DFT results

With r2SCAN meta-GGA, we obtain for SrLaRu2O6 (I4/mmm) a density of 7.04 g/cm3, a formation energy with respect to competing phases of 36 meV atom⁻¹, an energy of cohesion of 5.74 eV atom⁻¹ and a total density of states (TDOS) at E_F of 0.41 per eV per atom.
Calculations on double perovskite Ba2MgO6W (No. 225) with r²SCAN+U yield an atomic volume of 13.4 Å3/atom. Experiment gives it a volume of 13.35 Å³/atom (diffraction).
Calculations on CeNiC2 (Amm2) with r2SCAN meta-GGA yield a density of 7.02 g/cm3, a formation energy with respect to competing phases of -47 meV atom⁻¹ and an energy of cohesion of 6.30 eV atom⁻¹.
With r2SCAN meta-GGA, we obtain for C4CrMoScV (No. 156) (spin-restricted) a heat of formation of -0.28 eV atom⁻¹.
Calculations on AsFeMn (No. 189) (transition: Curie) with DFT (PBE) yield an energy cost of spin disorder of 124 meV per spin, a fraction of the local moment magnitude retained in the spin-disordered state of 98 % and a pressure change on spin disordering of 1.3 GPa.
Calculations on Ag2S4SiSr (No. 23) with r2SCAN meta-GGA yield a heat of formation of -1.02 eV atom⁻¹.
With r²SCAN+rVV10, we obtain for K2Se5Sn2 (No. 15) a heat of formation of -0.86 eV atom⁻¹.
Calculations on NNbTa (No. 29) with DFT (PBEsol) yield a net magnetization of 0.00 μB per atom.
With r2SCAN meta-GGA, we obtain for Au2CaSi2Y (No. 187) a density of 7.61 g/cm3, a formation energy with respect to competing phases of 15 meV atom⁻¹, an energy of cohesion of 4.54 eV atom⁻¹ and a total density of states (TDOS) at E_F of 0.55 per eV per atom.
With r2SCAN meta-GGA, we obtain for ZrTaB5 (C2/m) a heat of formation of -0.73 eV atom⁻¹.
Calculations on Cs2F6Mo (No. 164) with r²SCAN+U yield an atomic volume of 19.0 Å3/atom.
With HSE06 hybrid DFT, we obtain for F2LiLuO (No. 29) a theoretical bandgap of 6.69 eV.